Simulation summary

crystal	symmetry	case	theory	result	experiment
tantalum niobium molybdenum carbide TaNbMoC2	#160	-	r2SCAN	elastic stiffness coefficient c33 480.4 GPa; elastic stiffness coefficient c44 138.2 GPa; polarization-averaged intraband plasma energy 5.713 eV; in-plane Drude plasma frequency 5.309 eV; intraband plasma frequency ω_p (E ∥ c) 6.447 eV; bulk resistivity × MFP, directional mean 8.951 10⁻¹⁶ Ω m²	-
α-GeTe	R3m	-0.75% biaxial strain in the (0001) plane	PBEsol	elastic stiffness coefficient c33 56.84 GPa; elastic stiffness coefficient c44 45.32 GPa; total energy per atom referenced to zero strain 0.969 meV per atom; ⟨σ_∥⟩ (tension positive) -0.779 GPa; Poisson's ratio (Hill) 0.195; longitudinal wave velocity of the polycrystalline aggregate 3.790 km s⁻¹	unstrained GeTe (R3m): Poisson's ratio = 0.27 (resonant ultrasound spectroscopy at room temperature); unstrained GeTe (rhombohedral, R3m): longitudinal speed of sound = 3.384 km/s (ceramic, 300 K, ultrasonic flaw detector)
delafossite CuInO2	-	-	PBEsol	elastic stiffness coefficient c33 343.5 GPa; elastic stiffness coefficient c44 17.81 GPa; Poisson's ratio (Hill) 0.376; longitudinal wave velocity of the polycrystalline aggregate 5.381 km s⁻¹; speed of sound (shear waves, polycrystal) 2.403 km s⁻¹; θ_D from the mean sound velocity 338.5 K	-
potassium lithium sulfide KLiS	#129	-	PBEsol	elastic stiffness coefficient c33 45.95 GPa; elastic stiffness coefficient c44 16.24 GPa; Poisson's ratio (Hill) 0.240; longitudinal wave velocity of the polycrystalline aggregate 5.221 km s⁻¹; speed of sound (shear waves, polycrystal) 3.052 km s⁻¹; θ_D from the mean sound velocity 365.1 K	-
cadmium tin fluoride CdSnF6	#148	-	PBEsol	elastic stiffness coefficient c33 47.53 GPa; elastic stiffness coefficient c44 28.12 GPa; Poisson's ratio (Hill) 0.124; longitudinal wave velocity of the polycrystalline aggregate 2.705 km s⁻¹; speed of sound (shear waves, polycrystal) 1.773 km s⁻¹; θ_D from the mean sound velocity 232.6 K	-
W-Mo compound W5Mo3	#155	-	PBEsol	elastic stiffness coefficient c33 421.9 GPa; elastic stiffness coefficient c44 166.9 GPa; Poisson's ratio (Hill) 0.315; longitudinal wave velocity of the polycrystalline aggregate 5.444 km s⁻¹; speed of sound (shear waves, polycrystal) 2.831 km s⁻¹; θ_D from the mean sound velocity 375.8 K	-
OsO2	P42/mnm	at 7.5 GPa	PBEsol	elastic stiffness coefficient c33 753.6 GPa; elastic stiffness coefficient c44 100.3 GPa; Poisson's ratio (Hill) 0.393	-
ScAlN2	R3m	-	PBEsol	elastic stiffness coefficient c33 333.3 GPa; elastic stiffness coefficient c44 31.01 GPa; Poisson's ratio (Hill) 0.348; longitudinal wave velocity of the polycrystalline aggregate 8.471 km s⁻¹; speed of sound (shear waves, polycrystal) 4.089 km s⁻¹; θ_D from the mean sound velocity 591.9 K	-
cadmium mercury sulfide CdHgS2	#156	-	PBEsol	elastic stiffness coefficient c33 93.82 GPa; elastic stiffness coefficient c44 13.85 GPa; Poisson's ratio (Hill) 0.376; longitudinal wave velocity of the polycrystalline aggregate 3.646 km s⁻¹; speed of sound (shear waves, polycrystal) 1.627 km s⁻¹; θ_D from the mean sound velocity 186.5 K	-
gallium aluminum nitride GaAlN2	#166	-	PBEsol	elastic stiffness coefficient c33 588.1 GPa; elastic stiffness coefficient c44 147.7 GPa; Poisson's ratio (Hill) 0.210; longitudinal wave velocity of the polycrystalline aggregate 9.122 km s⁻¹; speed of sound (shear waves, polycrystal) 5.525 km s⁻¹; θ_D from the mean sound velocity 878.4 K	-
zirconium molybdenum nitride Zr3MoN4	#187	-	PBEsol	elastic stiffness coefficient c33 498.0 GPa; elastic stiffness coefficient c44 96.80 GPa; Poisson's ratio (Hill) 0.317; longitudinal wave velocity of the polycrystalline aggregate 7.462 km s⁻¹; speed of sound (shear waves, polycrystal) 3.861 km s⁻¹; θ_D from the mean sound velocity 574.7 K	-
AlB2-type MgB2	#191	-	PBEsol	elastic stiffness coefficient c33 276.4 GPa; elastic stiffness coefficient c44 76.24 GPa; Poisson's ratio (Hill) 0.178; longitudinal wave velocity of the polycrystalline aggregate 10.88 km s⁻¹; speed of sound (shear waves, polycrystal) 6.809 km s⁻¹; θ_D from the mean sound velocity 1055 K	Poisson's ratio = 0.183 (ceramic, resonant ultrasound spectroscopy), Debye temperature = 965 K (polycrystal, calorimetric)
TiWMoAl5	P4/mmm	-	PBEsol	elastic stiffness coefficient c33 208.7 GPa; elastic stiffness coefficient c44 91.98 GPa; Poisson's ratio (Hill) 0.326	-
wurtzite SiGe	P63mc	+1.2% biaxial strain in the (0001) plane	PBEsol	elastic stiffness coefficient c33 184.0 GPa; elastic stiffness coefficient c44 44.96 GPa; total energy per atom referenced to zero strain 3.585 meV per atom; ⟨σ_∥⟩ (tension positive) 2.331 GPa; Poisson's ratio (Hill) 0.200; longitudinal wave velocity of the polycrystalline aggregate 6.210 km s⁻¹	-
calcium zinc arsenide CaZn2As2	#164	-	PBEsol	elastic stiffness coefficient c33 111.0 GPa; elastic stiffness coefficient c44 25.16 GPa; Poisson's ratio (Hill) 0.263; longitudinal wave velocity of the polycrystalline aggregate 4.638 km s⁻¹; speed of sound (shear waves, polycrystal) 2.630 km s⁻¹; θ_D from the mean sound velocity 318.7 K	-
3R-AgInO2	-	-	PBEsol	elastic stiffness coefficient c33 320.8 GPa; elastic stiffness coefficient c44 11.10 GPa; Poisson's ratio (Hill) 0.384	-
CdZnSSe	#156	-	PBEsol	elastic stiffness coefficient c33 112.9 GPa; elastic stiffness coefficient c44 17.88 GPa; Poisson's ratio (Hill) 0.347; longitudinal wave velocity of the polycrystalline aggregate 4.238 km s⁻¹; speed of sound (shear waves, polycrystal) 2.054 km s⁻¹; θ_D from the mean sound velocity 239.6 K	-
Zr2HfCN2	#164	-	PBEsol	elastic stiffness coefficient c33 445.7 GPa; elastic stiffness coefficient c44 196.7 GPa; polarization-averaged intraband plasma energy 6.807 eV; in-plane Drude plasma frequency 7.066 eV; intraband plasma frequency ω_p (E ∥ c) 6.255 eV; bulk resistivity × MFP, directional mean 9.347 10⁻¹⁶ Ω m²	-
BAlN2	#115	-	PBEsol	elastic stiffness coefficient c33 514.3 GPa; elastic stiffness coefficient c44 215.5 GPa; Poisson's ratio (Hill) 0.225; calculated Vickers hardness (empirical relation) 27.15 GPa; longitudinal wave velocity of the polycrystalline aggregate 12.23 km s⁻¹; speed of sound (shear waves, polycrystal) 7.282 km s⁻¹	-
TiNb2CN2	#187	-	PBEsol	elastic stiffness coefficient c33 786.4 GPa; elastic stiffness coefficient c44 119.6 GPa; polarization-averaged intraband plasma energy 4.226 eV; in-plane Drude plasma frequency 4.438 eV; bulk resistivity × MFP, directional mean 9.216 10⁻¹⁶ Ω m²; (ρλ)_ab 8.182 10⁻¹⁶ Ω m²	-
magnesium cadmium sulfide MgCdS2	#160	-	PBEsol	elastic stiffness coefficient c33 93.61 GPa; elastic stiffness coefficient c44 15.22 GPa; Poisson's ratio (Hill) 0.365; longitudinal wave velocity of the polycrystalline aggregate 4.856 km s⁻¹; speed of sound (shear waves, polycrystal) 2.237 km s⁻¹; θ_D from the mean sound velocity 261.4 K	-
tetragonal CsHF2	-	-	PBEsol	elastic stiffness coefficient c33 40.66 GPa; elastic stiffness coefficient c44 6.62 GPa; Poisson's ratio (Hill) 0.331; longitudinal wave velocity of the polycrystalline aggregate 2.882 km s⁻¹; speed of sound (shear waves, polycrystal) 1.450 km s⁻¹; θ_D from the mean sound velocity 184.9 K	-
Ge2Sn	#141	-	PBEsol	elastic stiffness coefficient c33 88.95 GPa; elastic stiffness coefficient c44 41.81 GPa; Poisson's ratio (Hill) 0.253; calculated Vickers hardness (empirical relation) 4.996 GPa; longitudinal wave velocity of the polycrystalline aggregate 4.272 km s⁻¹; speed of sound (shear waves, polycrystal) 2.457 km s⁻¹	-
potassium copper bromide K2CuBr4	#123	-	PBEsol	elastic stiffness coefficient c33 21.73 GPa; elastic stiffness coefficient c44 6.43 GPa; longitudinal wave velocity of the polycrystalline aggregate 2.450 km s⁻¹; speed of sound (shear waves, polycrystal) 1.418 km s⁻¹; θ_D from the mean sound velocity 146.5 K	-